Simulation summary

- LiGe<sub>2</sub>N<sub>3</sub> (space group Cmc2<sub>1</sub>, no. 36): DD-RSH-CAM with spin-orbit coupling calculated VBM–CBM gap 5.11 eV [experimental value: band gap 4.16 eV]
- AgIr<sub>7</sub>N<sub>16</sub> (space group P1, no. 1): r2SCAN bulk modulus 312 GPa
- Sc<sub>3</sub>Sb<sub>2</sub>Se (space group Immm, no. 71), temperature: 1200: PET-MAD, by classical dynamics at 300 K linear CTE at 300 K (MD, universal potential) 14.3 ppm/°C
- cesium hydrosulfide (CsSH) (space group P2<sub>1</sub>/m, no. 11), (1 1 -1) surface: r²SCAN+rVV10 ionization potential (IP) 4.45 eV